Calculated properties

orthorhombic MgSc₃S (space group Cmcm) was studied in TM, where its density of states within about 0.2 eV of the Fermi energy equals 0.865 states/eV per atom.
Within GGA-PBEsol, tetragonal Co₄NiAl₃ (space group P4mm) is found to have an a-axis lattice constant of 2.911 angstrom, a c lattice constant of 10.93 angstrom, a calculated density of 6.730 g/cc, a nearest-neighbor distance averaged over all atoms of 2.391 angstrom, a shortest Ni nearest-neighbour distance of 2.364 angstrom and a maximum first-shell bond length around nickel of 2.542 angstrom.
Within MACE-MPA-0 (machine-learned potential), cubic VMnFeSn (space group F4̄3m) is found to have an average volume per atom of 13.6 Å³ per atom.
Within HSE, trigonal ScCsTe₂O₈ (space group P3̄m1) (on the lattice of ScCsSe2O8) (remark: doubtful) is found to have a harmonic average of the effective mass of holes over crystal directions of 2.654 m0.
HfZr2Pt4Bi4 (space group I-42m) was studied in r²SCAN, where its average volume per atom equals 24.6 Å³ per atom.
trigonal Nb₆C (space group P3̄1m) (on the lattice of Zr6C) was studied in HSE, where its computed band gap equals 0.00 eV.
Within SCAN, MgNi2Te3 (space group P6322) (-1.6% biaxial strain in the (0001) plane) is found to have a density of states within about 0.4 eV of the Fermi energy of 0.572 states/eV per atom.
Within r²SCAN, rhombohedral MnIr₂Ga₄ (space group R3̄m) is found to have a frequency of the lowest Γ-point optical mode (negative values denote imaginary frequencies) of 64.79 cm⁻¹.
β-tellurium trioxide was studied in r²SCAN, where its arithmetic mean of the Voigt and Reuss shear moduli equals 117.3 GPa, its Hill-averaged Young's modulus equals 261.9 GPa, its elastic stiffness constant C11 equals 233.1 GPa, its elastic stiffness constant C12 equals -21.55 GPa, its elastic stiffness constant C13 equals 93.56 GPa and its elastic stiffness constant C33 equals 303.1 GPa.
Ta2Cu3 (space group P4/nmm) was studied in PET-OMat-S (machine-learned potential), where its formation energy equals 0.08 eV per atom.
Within WC, CrGaB2O6 (space group R-3) is found to have a net magnetic moment μ of 0.30 Bohr magnetons per atom.
Within GGA-PBEsol, CuScO2 (space group Fdd2) (remark: doubtful) is found to have a harmonic average of the effective mass of holes over crystal directions of 3.289 m0.
Within PET-OMat-S (machine-learned potential), CoSi2 (space group C2/m) is found to have an average volume per atom of 12.7 Å³ per atom. As measured, CoSi2 (Fm-3m) has a volume of 12.87 Å³/atom (diffraction).
Within r2SCAN+D3(BJ), InS (space group P-3m1) is found to have an average volume per atom of 26.4 Å³ per atom. Experiment gives InS (Pnnm) a volume of 23.29 Å³/atom (diffraction).
Within PET-OMAD-S (machine-learned potential), TiW7 (space group P4/mmm) is found to have an average volume per atom of 15.6 Å³ per atom.
C18H15ClF3NO (space group P1) was studied in HSE06+D3(BJ), where its computed band gap equals 4.58 eV.
YbPd2Pt (space group P4/mmm) (+1.6% biaxial strain in the (001) plane) was studied in SevenNet-0 (machine-learned potential), where its energy relative to the unstrained structure equals 2.981 meV per atom and its mean in-plane stress (negative in compression) equals 1.706 GPa.
Sn2PtSe6 (space group C2/m) (-1% biaxial strain in the (001) plane) was studied in HSE, where its computed minimum vertical band gap equals 1.596 eV.
monoclinic LiYI₄ (space group P2₁/m) was studied in MN12-SX, where its computed band gap equals 2.20 eV.
Within PET-OMAD-S (machine-learned potential), tetragonal HfTiNbSn (space group P4mm) is found to have a formation energy of -0.29 eV per atom.
Within r2SCAN+rVV10, monoclinic Sn₂TiSe₃Te₃ (space group Cm) is found to have a formation energy of -0.50 eV per atom.
cubic Sc₅AgS₈ (space group F4̄3m) was studied in SevenNet-l3i5 (machine-learned potential) (remark: without LO-TO splitting), where its highest optical phonon frequency at Γ equals 356 cm⁻¹.
La2BiAs (space group P4/mmm) (at 2 GPa) was studied in AM05, where its average volume per atom equals 31.1 Å³ per atom.
cubic KTaO₃ (potassium tantalate) (space group Pm3̄m) (+1% biaxial strain in the (110) plane) was studied in DD-PBE0, where its computed minimum vertical band gap equals 4.188 eV. In the lab, unstrained KTaO3 (Pm-3m) shows a smallest direct gap of 4.35 eV (single crystal, spectroscopic ellipsometry).
orthorhombic ordered YAs₀.₂₅Sb₀.₇₅ (space group Cmmm) was studied in MACE-MPA-0 (machine-learned potential), where its average volume per atom equals 28.8 Å³ per atom.
orthorhombic SrV₁₀O₁₅ (space group Cmce) (+2% uniaxial strain along [010]) was studied in HSE (remark: doubtful), where its computed band gap equals 0.33 eV.
monoclinic Ru₇Ga₃ (space group C2/m) was studied in GGA-PBEsol, where its formation energy equals 0.00 eV per atom.
Within r²SCAN, monoclinic MgSiN₂ (magnesium silicon nitride) (space group Cm) (on the lattice of MgGeN2) is found to have a θ_D from elastic constants of 850.9 K. When unstrained MgSiN2 (Pna21) is measured, the Debye temperature is 900 K (polycrystal, from elastic constants).
Within r²SCAN, trigonal ordered TaW₄.₅Mo₀.₅ (space group P3̄m1) (-0.8% biaxial strain in the (11-20) plane) is found to have a density of states within about 0.4 eV of the Fermi energy of 0.365 states/eV per atom, an energy relative to the unstrained structure of 3.413 meV per atom and a mean in-plane stress (negative in compression) of -4.172 GPa.
Within SevenNet-l3i5 (machine-learned potential), PdNi6Co3Sn2 (space group P-3m1) is found to have a frequency of the lowest Γ-point optical mode (negative values denote imaginary frequencies) of 39.81 cm⁻¹.
trigonal Hf₂SnS₅Se (space group P3m1) (-3% biaxial strain in the (0001) plane) was studied in HSE06+D3, where its a-axis lattice constant equals 3.538 angstrom, its c lattice constant equals 18.52 angstrom, its calculated density equals 5.914 g/cc, its nearest-neighbor distance averaged over all atoms equals 2.529 angstrom, its shortest Se nearest-neighbour distance equals 2.630 angstrom and its maximum first-shell bond length around selenium equals 2.630 angstrom.
A15 Cr₃Pt (+2.25% biaxial strain in the (111) plane) was studied in r²SCAN, where its a-axis lattice constant equals 4.654 angstrom, its calculated density equals 11.59 g/cc, its nearest-neighbor distance averaged over all atoms equals 2.395 angstrom, its shortest Pt nearest-neighbour distance equals 2.592 angstrom, its maximum first-shell bond length around platinum equals 2.612 angstrom and its strain along the (111) plane normal equals -2.967 %. As measured, unstrained Cr3Pt (Pm-3n) has a = 4.712 Å (diffraction).